Simulation summary

Q: What does PBEsol give for corundum O₃V₂ (under 2 GPa pressure)?
A: The lattice parameter a is 4.765 angstrom, the length of lattice vector c is 14.22 angstrom, the theoretical density is 5.339 g/cm³, the mean distance to the closest neighbouring atom is 1.943 angstrom and the mean bond length between the V site and its 6 nearest neighbours is 1.977 angstrom.
Measurements on O3V2 (corundum, R-3c) at ambient pressure find a density of 4.87 g/cm³ (given as specific gravity). Measurements on O3V2 (karelianite, R-3c) at ambient pressure find a = 4.99, c = 13.98 Å.

Q: What does PET-OMat-S (machine-learned potential) give for Ga₆NbTa [P4/mmm, No. 123]?
A: The cell volume per atom is 16 Å³/atom.

Q: What does MACE-MPA-0 (machine-learned potential) give for O₈Sb₂Zn₃ [C2/c, No. 15]?
A: The G_VRH is 19.58 GPa, the Young's modulus (Voigt–Reuss–Hill average) is 49.43 GPa, the Poisson's ratio νH in the Hill approximation is 0.262, the longitudinal wave speed cL in a polycrystal is 3.597 km/s, the transverse elastic wave velocity in the polycrystal is 2.042 km/s and the Debye characteristic temperature from elastic data is 271.4 K.

Task: estimate the PBEsol result for Cu2SnS3 [Cc] (-1.2% uniaxial strain along [010]).
Answer: first-shell Sn bond distance (max.) 2.513 angstrom and average Poisson strain 0.397 %

Q: What does PBE give for Al₂As₃In [Imm2, No. 44]?
A: The B0 is 61 GPa.

Q: What does SevenNet-l3i5 (machine-learned potential) give for Al₄BaPbTe₈ [P422, No. 89]?
A: The cell volume per atom is 35 Å³/atom.

Q: What does PBEsol give for BaF₄Zn [Cmc2₁, No. 36]?
A: The static k value is 13.

Task: estimate the PBEsol result for In2Al5P2Sb5 [Cm] (remark: doubtful).
Answer: CBM effective mass 0.45 m0

Task: estimate the PBEsol result for cubic CaO₃Zr [Pm3̄m, No. 221].
Answer: cell volume per atom 14 Å³/atom
Experiment gives it a volume of 12.99 Å³/atom (diffraction).

Task: estimate the HSE06@PBE result for Li₂O₆WZr [R3, No. 146].
Answer: computed energy band gap 5.0 eV

Task: estimate the r2SCAN+D3(BJ) result for Mg3Au [P63/mmc] (+1.6% biaxial strain in the (0001) plane, other dimensions held).
Answer: density of states within about 0.2 eV of the Fermi energy 0.299 states/eV per atom

Q: What does MACE-MPA-0 (machine-learned potential) give for AsGaIn₂P₂ [P3m1, No. 156]?
A: The cell volume per atom is 26 Å³/atom.

Q: What does PBEsol give for PdNiGe2 [P21/m] (-2.25% uniaxial strain along [010], other dimensions held) (remark: doubtful)?
A: The ΔE vs. the undeformed cell is 4.854 meV/atom.

Task: estimate the PBEsol result for B20 CoSi [P2₁3, No. 198] ((111) plane strained biaxially by +1.5%).
Answer: ΔE vs. the undeformed cell 6.552 meV/atom and avg. in-plane stress (+ = tension) 6.554 GPa

Task: estimate the PBEsol result for AlBi₂O₆Ti [R3, No. 146] (strained +1.5% in shear between [112̄0] and [0001]).
Answer: density of states within about 0.2 eV of the Fermi energy 0.333 states/eV per atom, ΔE vs. the undeformed cell 0.574 meV/atom and σ_shear 1.057 GPa

Q: What does r2SCAN+rVV10 give for Al₄N₅Y [I4/mmm, No. 139]?
A: The CBM effective mass is 0.25 m0.

Q: What does PBE give for wurtzite SZn [P6₃mc, No. 186] ((101̄0) in-plane biaxial strain of +2%, no out-of-plane cell relaxation)?
A: The mean distance to the closest neighbouring atom is 2.380 angstrom, the d_min(Zn–first shell) is 2.380 angstrom and the first-shell Zn bond distance (max.) is 2.402 angstrom.

Task: estimate the PBE result for MoW₂ [Fmmm, No. 69].
Answer: density of states within about 0.2 eV of the Fermi energy 0.518 states/eV per atom and average Fermi velocity 7.227 10⁵ m/s

Q: What does SevenNet-0 (machine-learned potential) give for Al₃AsP₂ [P3m1, No. 156] ((0001) in-plane biaxial strain of +2.4%, no out-of-plane cell relaxation)?
A: The ΔE vs. the undeformed cell is 14.64 meV/atom and the avg. in-plane stress (+ = tension) is 4.334 GPa.

Task: estimate the PBE result for K₂Li₂Se₃Te [P3m1, No. 156] (under 0.5 GPa pressure).
Answer: lattice parameter a 4.842 angstrom, length of lattice vector c 11.36 angstrom, theoretical density 3.288 g/cm³, mean distance to the closest neighbouring atom 2.834 angstrom and mean bond length between the K site and its 6 nearest neighbours 3.197 angstrom

Task: estimate the PBE result for RhTe2 [Pa-3].
Answer: computed energy band gap 0.0 eV
In the lab, it shows a band gap of 0 eV (a metal, no gap).

Task: estimate the PBEsol result for GeHf₂O₆ [C2, No. 5] (remark: doubtful).
Answer: mean distance to the closest neighbouring atom 1.825 angstrom

Task: estimate the PBE result for BeS₂Zn [P3m1, No. 156].
Answer: cell volume per atom 17 Å³/atom

Q: What does MACE-MPA-0 (machine-learned potential) give for H₃Li₂Na [P3̄m1, No. 164] (uniaxial strain ε = +1% along [112̄0])?
A: The cell volume per atom is 10 Å³/atom.